Calculated properties

- β-indium monoselenide, sheet, 3 layers thick: rVV10 electron affinity 4.86 eV [experiment: InSe (layered, R3m): electron affinity = 4.45 eV (few layers)]
- Al6AgAuHf4 (space group C2/m), neutral vacancy on the Al sublattice (next to 2 Ag and 4 Al), 36-atom cell, chemical potentials of the pure elements: PET-OMAD-S (machine-learned potential) formation energy 2.12 eV
- magnesium orthostannate (space group Pbam): PBE volume 11.5 Å³ per atom
- HfSSe (space group C2/m), sheet, 1 layer: PBEsol electron affinity 5.19 eV
- PtCoOSe (space group R3m), (11-20) surface, 6.3 Å film: PBE mean distance to the nearest neighbour 1.997 Å, distance between the film's outermost nuclei 5.213 Å, shortest distance between two atoms 1.805 Å
- SnZn2Cd2GeO8 (space group Pmm2): PBE+D3(BJ) mean electron effective mass 0.15 electron masses
- Na2KSbS4 (space group I-42m): PBE+D4 formation energy -0.86 eV per atom
- AlB4P5 (space group Cm), neutral vacancy on the P sublattice (site 4 of 5), 30-atom simulation cell: PW91 net spin moment of the cell 1 μB, largest spin moment on one atom 0.144 μB
- NiRuHf2 (space group Fm-3m): SevenNet-l3i5 (machine-learned potential) shear modulus (Hill average) 28.91 GPa, Young's modulus (Hill average) 82.31 GPa, elastic constant C11 218.2 GPa, elastic constant C12 155.2 GPa, elastic constant C13 162.3 GPa, elastic constant C33 212.7 GPa
- Ge2Si (1 0 0) (space group C2/m), 17.8 Å thick hydrogen-passivated film: PBEsol surface energy relative to the bulk and H2 molecules 0.289 J/m²
- Sn3GeO4 (space group I4mm), sheet, 2 layers: TPSS (remark: doubtful) hole mass (harmonic mean over directions) 1.956 m_e
- CaCu2Pt3 (space group Cmmm): PBE (remark: doubtful: it includes the strain energy of another functional's geometry) formation energy -0.45 eV per atom